Sr5Ni3O12 [P-1] | r2SCAN+U | V/N: 13.2 Å³ per atom
MnRuO4 [P-421m] | r2SCAN+U | V/N: 10.2 Å³ per atom
RbCr(SO4)2 [P-3] | r2SCAN+U | V/N: 13.9 Å³ per atom
Re4CoAl4 [I4mm] | r2SCAN | V/N: 13.7 Å³ per atom
MnFe2GeO6 [R3] | r2SCAN+U | V/N: 10.2 Å³ per atom
Gd2TlN [P63/mmc] | r2SCAN | V/N: 22.2 Å³ per atom
Lu2BeO4 [Fddd] | r2SCAN | V/N: 11.6 Å³ per atom
Be2CrF6 [C2/c] | r2SCAN+rVV10 | V/N: 11.5 Å³ per atom
CsTiBr4 [Cmcm] | r2SCAN+rVV10 | V/N: 34.2 Å³ per atom
Ag2MnTe2 [Cc] | r2SCAN | V/N: 27.0 Å³ per atom
GaVWO7 [Pm] | PBE | V/N: 31.1 Å³ per atom
β-titanous chloride [P63/mcm] | r2SCAN+U | V/N: 26.6 Å³ per atom [measured: volume = 24.77 Å³/atom (diffraction)]
KCoAsO4 [P63] | r2SCAN+U | V/N: 16.3 Å³ per atom
KCu2TaS4 [Ama2] | PBE | V/N: 24.7 Å³ per atom
Ca3YH9 [Pm-3m] | PBE | V/N: 11.9 Å³ per atom
BaMnSb2 [I4/mmm] | PBE | V/N: 30.5 Å³ per atom [measured: volume = 31.22 Å³/atom (diffraction)]